Calculated properties

In2GeSiO7 [Cm], neutral Ge interstitial, 33-atom cell, from the pure elements by PBE+D3(BJ) (remark: doubtful: it includes the strain energy of another functional's geometry) -> formation energy 3.45 eV
IrO4Rh [Cmmm, orthorhombic], (100) surface plane, 6.4 Å thick by DFT (PBE) -> density of states within about 0.2 eV of the Fermi level 0.888 states/eV per atom
Pt2Mo-type Ni2V [Immm, orthorhombic], (110) surface plane, 10.2 Å thick by DFT (PBEsol) -> work function 4.98 eV
HfGeO4 (hafnium germanate) [P2/c, monoclinic] by PET-MAD-S 1.6 (machine-learned potential) -> volume 12.1 Å³ per atom; vs observed: HfGeO4 (I41/a): volume = 10.34 Å³/atom (diffraction)
AlAs2In2P [P3m1, trigonal], (11-20) surface plane, 4.2 Å thick by MACE-MPA-0 (machine-learned potential) -> surface energy 0.47 J/m²
BiPPd2Sr [I4mm, tetragonal], (110) surface plane, 4.4 Å thick by DFT (PBEsol) -> work function 3.68 eV
Br3Cl3Rb2Sn [Fmm2, orthorhombic], neutral chlorine self-interstitial (Cl_i), 36-atom simulation cell by HSE06 hybrid DFT -> computed gap between filled and empty levels 1.621 eV, net spin moment of the cell 1 μB, largest spin moment on one atom 0.507 μB
CoPtSi2 [Pmc21, orthorhombic] by DFT-LDA -> density of states within about 0.4 eV of the Fermi level 0.277 states/eV per atom
HfSi2Zr, slab cut parallel to the (001) plane, thickness: approx. 12 Å, indexing: ordered cell, substitution: Sc for outermost Zr by r2SCAN meta-GGA -> computed band gap 0.00 eV
wurtzite zinc telluride [P63mc, hexagonal] by PBE0@PBE -> computed smallest direct gap 2.965 eV; vs observed: ZnTe (P63mc): band gap = 2.3 eV (nanostructure, micro-photoluminescence of single nanowires at room temperature)
AgGaO6Sn2 [R3, rhombohedral], neutral tin self-interstitial (Sn_i), 40-atom simulation cell by DFT (PBE) -> largest shift of a host atom 1.800 Å
Cu2LaPt3 [Cmmm, orthorhombic] by DFT (PBE) -> density of states within about 0.4 eV of the Fermi level 0.443 states/eV per atom
BaSr3Sn4O8 [P1] by SevenNet-l3i5+D3(BJ) (machine-learned potential) -> elastic Debye temperature 256.6 K
Au2MgS4Si [Pmn21, orthorhombic], two-dimensional crystal, 1 ML by PBE+D3(BJ) -> electron affinity 3.42 eV
LaP2Ru2 [I4/mmm, tetragonal], tellurium substituting for phosphorus (Te_P), 1-in-10 replacement by r2SCAN meta-GGA -> density of states within about 0.4 eV of the Fermi level 0.464 states/eV per atom
Mn2S4Zn [Fd-3m, cubic] by PW91 (remark: doubtful: it includes the strain energy of another functional's geometry) -> formation energy -0.63 eV per atom
AlN5Sc4 [C2/m, monoclinic], neutral scandium vacancy defect (Vac_Sc) (site 1 of 2), 30-atom simulation cell by DFT (PBE) -> mean outward shift of the defect site's first shell of neighbours 0.127 Å, largest shift of a host atom 0.164 Å
B1 lithium chloride, (110) surface plane, 19.7 Å thick by SevenNet-0 (machine-learned potential) -> surface energy 0.32 J/m²
BaGeScSi [Amm2, orthorhombic], (010) surface plane, 6.4 Å thick by DFT (PBE) -> mean distance to the nearest neighbour 2.737 Å, distance between the film's outermost nuclei 5.226 Å, shortest distance between two atoms 2.413 Å
Al3InN4 [P3m1, trigonal], (11-20) surface plane, 4.8 Å thick by PET-OMat-S (machine-learned potential) -> surface energy 1.77 J/m²
GePt4Si3 [Pm, monoclinic] by PET-OMat-S (machine-learned potential) -> volume 15.7 Å³ per atom
Co (cobalt) [Fm-3m, cubic] by DFT-LDA -> magnetic moment 1.51 μB per atom; vs observed: saturation moment per atom = 1.75 μB (fcc, 0 K)
SnSe2 (tin(IV) selenide) [Fd-3m, cubic] by PET-OMat-S (machine-learned potential) -> volume 27.8 Å³ per atom; vs observed: SnSe2 (P-3m1): volume = 25.74 Å³/atom (diffraction)
CdZnTe2 [P3m1], (11-20) surface, 6.6 Å film by PBE+D4 -> ionization energy 5.45 eV
Al2Mg [P-3m1, trigonal], neutral magnesium vacancy defect (Vac_Mg), 24-atom simulation cell by DFT-LDA -> density of states within about 0.4 eV of the Fermi level 0.427 states/eV per atom
2H-silicon carbide [P63mc, hexagonal], (10-10) surface plane, film thickness: 8.0 Å, termination: H by HSE06@PBE -> ionization energy 5.58 eV
AlMn2O6V [R3, rhombohedral] by PET-OMat-S (machine-learned potential) (remark: not the ground state) -> bulk modulus 158 GPa
GeO4Sn [Pmn21, orthorhombic] by SevenNet-0 (machine-learned potential) -> formation energy -1.64 eV per atom
H4K4NiPt [P4/mmm, tetragonal], (110) surface plane, 11.4 Å thick by HSEsol (remark: doubtful: the step to a band edge, which was taken from another method's bands, may not hold here) -> computed smallest direct gap 1.223 eV
MnP-type palladium monogermanide, (100) surface plane, 11.7 Å thick by DFT (PBE) -> surface energy 1.26 J/m²
Ta [Im-3m], (110) surface, 14.1 Å film by MACE-MPA-0 (machine-learned potential) -> surface energy 2.21 J/m²; vs observed: Ta (Im-3m): mean surface energy = 2.5 J/m² (at the melting point)
GeSb2Sc2SnTe8 [C222, orthorhombic] by r2SCAN meta-GGA (remark: doubtful: it includes the strain energy of another functional's geometry) -> energy of mixing from ScGeSbTe4 and ScSnSbTe4 in the I-4m2 structure -1.846 meV/atom